At the PBE+D3(BJ) level, Ga₂NP (#156) (remark: doubtful: it includes the strain energy of another functional's geometry) shows a formation energy of -0.2 eV/atom.
At the LDA level, Al₂BaO₆Zr (#123) (remark: doubtful: it includes the strain energy of another functional's geometry) shows a formation energy of -3.4 eV/atom.
At the GGA-PBEsol level, L10 GaTi shows a formation energy of -0.5 eV/atom.
At the PET-OMat-S (machine-learned potential) level, ordered Sn₀.₂₅Si₀.₂₅Ge₀.₅ (#156) shows a formation energy of 0.1 eV/atom.
At the r²SCAN level, Mg3Zn3S5Te (P3m1) shows a formation energy of -1.2 eV/atom.
At the GGA-PBE level, ordered Hf₀.₇₅Zr₀.₂₅S₂ (#111) shows a formation energy of -1.4 eV/atom.
According to GGA-PBEsol, C₅TaTi₄ (#139) has a formation energy of -0.9 eV/atom.
According to AM05, As₂Ga₃P (#156) (remark: doubtful: it includes the strain energy of another functional's geometry) has a formation energy of -0.3 eV/atom.
According to PBE+U, Mn4Sb2O9 (Pbam) has a formation energy of -1.8 eV/atom.
According to GGA-PBE, Sr3MnP3 (Cmce) has a formation energy of -0.9 eV/atom.
According to GGA-PBEsol, In5Sb3As2 (I-4m2) (remark: doubtful: it includes the strain energy of another functional's geometry) has a formation energy of -0.1 eV/atom.
According to SCAN, zincblende AlP (#216) has a formation energy of -0.8 eV/atom. Experiment gives AlP (F-43m) a formation enthalpy of -164.4 kJ/mol (zincblende, 298.15 K).
According to GGA-PBEsol, a sheet of SnCl5 has a formation energy of -0.4 eV/atom.
At the LDA level, ordered IrPdGe₀.₅Si₁.₅ (#6) (remark: doubtful: it includes the strain energy of another functional's geometry) shows a formation energy of -0.6 eV/atom.
According to r²SCAN, L21 CuNi₂Sn (remark: doubtful: it includes the strain energy of another functional's geometry) has a formation energy of -0.1 eV/atom.
According to GGA-PBE, Ba2TiNbO6 (P4/mmm) has a formation energy of -3.0 eV/atom.
According to GGA-PBE, HfZrSi2O8 (I-4m2) (remark: doubtful: it includes the strain energy of another functional's geometry) has a formation energy of -3.1 eV/atom.
According to PET-MAD-S 1.6 (machine-learned potential), Br₆KNa₂Sb (#83) has a formation energy of -1.3 eV/atom.
At the optB88-vdW level, PtSe₄Ta (#10) (remark: doubtful: it includes the strain energy of another functional's geometry) shows a formation energy of -0.5 eV/atom.
According to GGA-PBEsol, orthorhombic perovskite BaO₃Ti has a formation energy of -3.2 eV/atom. In experiments on BaO3Ti (P4mm), the formation enthalpy is -1660 kJ/mol (298 K, Barin's thermochemical tables).
According to GGA-PBEsol, ordered Hf₀.₅Zr₀.₅AsP (#6) (remark: doubtful: it includes the strain energy of another functional's geometry) has a formation energy of -0.9 eV/atom.
At the r²SCAN level, K₂MoO₆Zr (#123) shows a formation energy of -2.6 eV/atom.
According to LDA, HfO₆Zr₂ (#164) has a formation energy of -3.9 eV/atom.
According to LDA, RhCuAl2 (P4/mmm) (remark: doubtful: it includes the strain energy of another functional's geometry) has a formation energy of -0.6 eV/atom.
At the PET-OMat-S (machine-learned potential) level, spinel CdCr₂Se₄ (#227) shows a formation energy of -0.6 eV/atom.
At the GGA-PBEsol level, Cr₂HfN₄W (#156) (remark: doubtful) shows a formation energy of -0.8 eV/atom.
At the GGA-PBEsol level, ordered Mg₀.₂₅Cd₀.₇₅O (#156) shows a formation energy of -1.4 eV/atom.
According to GGA-PBEsol, ordered W₀.₅Mo₀.₅O₃ (#191) has a formation energy of -2.1 eV/atom.
According to WC, AlBiPd₄Y₄ (#83) (remark: doubtful: it includes the strain energy of another functional's geometry) has a formation energy of -0.9 eV/atom.
According to TPSS, Fe₂Ni₂PdPt₃ (#25) (remark: doubtful: it includes the strain energy of another functional's geometry) has a formation energy of -0.1 eV/atom.
According to GGA-PBE, Ti2GaC MAX phase (P63/mmc) has a formation energy of -0.8 eV/atom.
According to PET-OMAD-S (machine-learned potential), ordered SnSi₀.₅Ge₁.₅N₄ (#8) has a formation energy of -0.2 eV/atom.